compound; space group; system; method; cell volume per atom [Å³/atom]; expt.
KTcO(AsO4); P-1; -; r2SCAN; 13; -
WOsB4; Pmmn, #59; -; r2SCAN; 9; -
LaZrGe; I4/mmm, #139; NM calculation; r2SCAN; 25; -
Na3BaBiO5; C2/m, #12; -; r2SCAN+rVV10; 16; -
LiMnPtSi; F-43m, #216; -; r2SCAN; 13; -
Ni5Pt2O10; C2/m, #12; -; r2SCAN+U; 11; -
K2Te; Fm-3m; -; r2SCANh; 46; volume 46.50 Å³/atom (diffraction)
Mg(SO3F)2·2H2O; P21/c, #14; -; r2SCAN+rVV10; 11; -
Cs2NaRuF6; Fm-3m, #225; -; r2SCAN; 17; -
Li2NH; Pnma, #62; -; PBE; 9; -
MgRh3; Imm2, #44; -; r2SCAN; 14; -
KAs2; C2/m, #12; -; r2SCAN+rVV10; 29; -
Li2TeO3; P-1; -; r2SCAN; 14; Li2TeO3 (C2/m): volume 27.53 Å³/atom (diffraction)
YPtSn; Pnma, #62; -; r2SCAN; 22; -
La2NiCuZn2; Pmc21, #26; -; PBE; 21; -
MgFeO(AsO4); C2/c, #15; -; PBE+U; 12; -
Mn(NH3)S; P21/m, #11; -; r2SCAN+rVV10; 13; -
LiYbInPb; Pmmm; -; r2SCAN; 25; -
BaGeO3; Cmc21; -; HSE06; 18; -
HfNiSn; P63mc; no spin; r2SCAN; 18; HfNiSn (F-43m): volume 18.77 Å³/atom (diffraction)
OsBe3B2; Imm2; -; r2SCAN; 8; -
Bi2ScO4Br; P4/mmm, #123; -; r2SCAN; 16; -
Mn(NH3)2Cl2; C2/m, #12; -; r2SCAN+rVV10; 11; -
Na5MgSiP; P-6m2, #187; -; LAK; 23; -
wilkmanite (Ni3Se4); C2/m; -; r2SCAN+rVV10; 17; volume 16.79 Å³/atom (diffraction)
Rb3Cr2Cl9; R3m, #160; -; r2SCAN+U; 27; -
Sc2RuAl; Fm-3m, #225; -; PBE; 18; -
Li3Be2In2F13; P312, #149; -; r2SCAN; 13; -
Li2CdTiO4; I-42m; -; r2SCANh; 12; -
ThTe; Pnma, #62; -; PBE; 31; ThTe (Pm-3m): volume 28.02 Å³/atom (diffraction)
antiperovskite Ca3BiN; Pm-3m, #221; -; r2SCAN+rVV10; 23; volume 23.36 Å³/atom (diffraction)
Sm2Ti2O5S2; I4/mmm, #139; -; r2SCAN; 15; volume 15.22 Å³/atom (diffraction)